r²SCAN+D3(BJ) predicts that ordered W$_{0.5}$Mo$_{0.5}$S$_2$ [P-6m2, No. 187] has a volume of 18 Å³ per atom.
HSE06+D3 gives SrMgBi$_4$O$_8$ [Cm, No. 8] a volume of 17 Å³ per atom.
DFT-LDA predicts that fcc Cu (+3% uniaxial strain along [001]) has a volume of 11 Å³ per atom. Experiment gives unstrained Cu (Fm-3m) a volume of 11.79 Å³/atom (293 K, diffraction).
DFT-LDA predicts that HgCdSeTe [P-4m2, No. 115] has a volume of 30 Å³ per atom.
HSE06+D3(BJ) predicts that S [I4/mmm, No. 139] has a volume of 21 Å³ per atom. In experiments on S (Fddd), the volume is 25.76 Å³/atom (298 K, diffraction).
DFT (PBEsol) gives CuInSbTe4 [Imma] a volume of 30 Å³ per atom.
PET-OMat-S (machine-learned potential) gives CoAl$_2$SO$_8$ [Cmmm, No. 65] (-0.8% biaxial strain in the (001) plane) a volume of 9 Å³ per atom.
DFT (PBEsol) predicts that Au$_4$Cu$_3$ [I4/mmm, No. 139] has a volume of 15 Å³ per atom.